Y2C3N6 (space group C2/m), -2.4% (001) biaxial strain by r²SCAN → average volume per atom 12.2 Å³ per atom
CoAl5 (space group P4/mmm) by r²SCAN → crystal density 3.729 g cm⁻³, average nearest-neighbour interatomic distance 2.602 Å, unit-cell parameter a 2.758 Å, lattice constant c 11.35 Å, ⟨dNN⟩ (Co site, 12-fold coordination) 2.550 Å
La2CI2 (space group P-3m1), in the unit cell of Y2CI2 by HSE12s → calculated Eg^dir 0.653 eV
ZrScCu (space group P4/nmm), in the unit cell of ZrTiCu by r²SCAN → N(E) within ~0.2 eV of EF 1.096 states/eV per atom
TiRuFeGe (space group F-43m) by HSE → calculated Eg^dir 1.501 eV, median photon energy of the optical transitions 4.044 eV
AlTiPt6 (space group P4/mmm) by GGA-PBEsol → calculated energy band gap 0.00 eV
CuInTe2 (space group Pmn21), +3% biaxial strain in the (001) plane by HISS → calculated Eg^dir 0.777 eV, elastic strain energy 9.388 meV atom⁻¹, mean in-plane normal stress in the tension-positive convention 1.616 GPa [observed: unstrained CuInTe2 (I-42d): band gap = 0.96 eV]
Fe2Co2Ni3 (space group Cmmm) by GGA-PBEsol → heat of formation 0.02 eV per atom